Calculated properties

monoclinic V9S16 (space group Pm, no. 6) by r2SCAN (remark: the magnetic order is undecided) → net moment 0.00 μB/atom
orthorhombic Ca3Sc4O9 (space group Amm2, no. 38), (011) face by r2SCAN → surface energy 1.53 J/m2
orthorhombic HfTi2TaNbC4N (space group Imm2, no. 44) by r2SCAN → shear modulus 209 GPa, Young's modulus 503 GPa
tetragonal HgAl2SiAs4 (space group I-42m, no. 121) by r2SCAN+rVV10 → density 5.23 g/cm³, energy above competing phases 23 meV/atom, cohesive energy 3.48 eV/atom
hexagonal CsTi6Sb8 (space group P6/mmm, no. 191) by r2SCAN+rVV10 → volume 25.9 Å³/atom
monoclinic Pr3RhTe4 (space group Cc, no. 9) by HSE06 (remark: 4f levels left out) → theoretical band gap 0.99 eV
MnCo2 (space group I4/mmm), (105) surface by r2SCAN → surface energy 2.52 J/m2
NiTe3 (space group P-3m1), compare: mixture by LDA → volume in LDA 23.45 Å³ per atom, formation energy in LDA -0.139 eV per atom
rhombohedral KPb12MoS14 (space group R-3, no. 148) by r2SCAN → volume 26.4 Å³/atom
cubic Lu2Si2O7 (space group Fd-3m, no. 227) by HSE06 → theoretical least direct gap 7.17 eV, theoretical band gap with spin-orbit coupling 6.99 eV; vs measured: Lu2Si2O7 (C2/m): optical gap 7.15 eV (10 K, exciton peak in synchrotron VUV luminescence excitation)
hexagonal KTiW3Si8N16 (space group P-6m2, no. 187) by r2SCAN+rVV10 → bulk modulus 106 GPa
CrB-type MnB, (010) face by PBEsol → work function 4.48 eV